When VCoSi (Pnma) is measured, the volume is 12.23 Å³/atom (293 K, diffraction). PET-OMAD-S (machine-learned potential) gives VCoSi [Pnma] a volume of 11.7 Å³ per atom.
PBEsol gives Ti3VSi4 [Pm] (pressurized to 5 GPa) a volume of 13.7 Å³ per atom.
PBEsol predicts that PbSi7C4Ge4 [P3m1] has a volume of 16.3 Å³ per atom.
PBE predicts that TmPrMn7P4 [Pmn21] has a volume of 14.3 Å³ per atom.
Experiment gives ScN (Fm-3m) a volume of 10.94 Å³/atom (diffraction). WC predicts that rock-salt scandium nitride has a volume of 11.1 Å³ per atom.
SevenNet-0 (machine-learned potential) gives Hf2V2Si3Ge [Pm] (+0.8% isotropic strain within the (001) plane) a volume of 15.6 Å³ per atom.
PBE+D3(BJ) predicts that In2Ga3As3Bi2 [R3m] has a volume of 28.9 Å³ per atom.
LDA gives Mn2CoNiP2 [Pmn21] (+4.5% isotropic strain within the (001) plane) a volume of 11.2 Å³ per atom.
LDA predicts that TiSi2C3 [P3m1] (-1.5% biaxial strain in the (0001) plane) has a volume of 10.8 Å³ per atom.
In the lab, AuCu (P4/mmm) at ambient pressure shows a volume of 14.39 Å³/atom (diffraction). EAM (force field) gives L10 AuCu [P4/mmm] (at 4.5 GPa) (remark: doubtful: it relaxed to a cell whose proportions differ from the given one's by over 8%) a volume of 13.8 Å³ per atom.
PET-OMat-S+D3(BJ) (machine-learned potential) gives Ga3AlAs4 [Pm] a volume of 22.9 Å³ per atom.
SevenNet-0 (machine-learned potential) predicts that HfTi3N4 [C2/m] has a volume of 10.2 Å³ per atom.
PBEsol gives SnZnTe2 [I4/mcm] a volume of 25.8 Å³ per atom.
rev-vdW-DF2 gives ScGe2SbTe5 [P3m1] (+2% isotropic strain within the (0001) plane) a volume of 29.8 Å³ per atom.
PBE+U predicts that Gd2Mn12As7 [P-6] has a volume of 14.8 Å³ per atom.
Measurements on unstrained MgIn (P4/mmm) find a volume of 23.03 Å³/atom (diffraction). AM05 gives MgIn [P4/mmm] (+1% isotropic strain within the (110) plane) a volume of 23.1 Å³ per atom.
Experimentally, unstrained TiO2 (P42/mnm) has a volume of 10.41 Å³/atom (diffraction). PBE predicts that rutile (titanium dioxide) (+0.75% isotropic strain within the (001) plane) has a volume of 10.8 Å³ per atom.
LDA gives LiScBi2O7 [C2] a volume of 13.2 Å³ per atom.
MACE-MPA-0 (machine-learned potential) predicts that Sr2TiSnO6 [I4/m] has a volume of 12.9 Å³ per atom.
Experimentally, CuInSe2 (I-42d) has a volume of 24.26 Å³/atom (diffraction). MACE-MPA-0 (machine-learned potential) predicts that chalcopyrite copper indium diselenide has a volume of 25.4 Å³ per atom.
PET-MAD-S 1.6 (machine-learned potential) predicts that Li6PAs [P-6m2] (+4.5% isotropic strain within the (10-10) plane) has a volume of 16.6 Å³ per atom.
PBEsol gives ReNi4 [I4/m] a volume of 11.1 Å³ per atom.
rev-vdW-DF2 predicts that Pb2InNbO6 (lead indium niobate) [Pmm2] has a volume of 15.2 Å³ per atom.
PET-OMat-S (machine-learned potential) predicts that Zr2PbO3 [P-6m2] (pressurized to 3 GPa) has a volume of 14.7 Å³ per atom.
PBE gives Fe2Ni [I4/mmm] (Fmmm input geometry) a volume of 11.5 Å³ per atom.
rigid-ion Morse (force field) gives MgZn3O4 [Amm2] a volume of 11.8 Å³ per atom.
MACE-MPA-0 (machine-learned potential) predicts that Co2CuAl [P-6m2] has a volume of 11.7 Å³ per atom.
PBEsol gives Hf5C2N3 [I4/mmm] (-2.4% uniaxial strain along [001]) a volume of 11.5 Å³ per atom.
PBEsol gives NbWSe4 [Cmmm] a volume of 21.7 Å³ per atom.
PBE gives CdZnSSe [Pmm2] (+0.8% isotropic strain within the (001) plane) a volume of 24.9 Å³ per atom.
PET-MAD-S 1.6 (machine-learned potential) predicts that InLiO [P4/mmm] (+1.6% isotropic strain within the (110) plane) has a volume of 13.6 Å³ per atom.
MACE-MPA-0 (machine-learned potential) predicts that In2SbAs [P-4m2] has a volume of 32.8 Å³ per atom.